Simulation summary

Task: estimate the HSEsol result for HfGe2O6 (Pbcn, No. 60).
Answer: calculated E_gap 5.14 eV

Task: estimate the r²SCANh result for TlScS2 (P63/mmc).
Answer: calculated E_gap 1.62 eV
Experiment gives it a band gap of 1.51 eV (optical).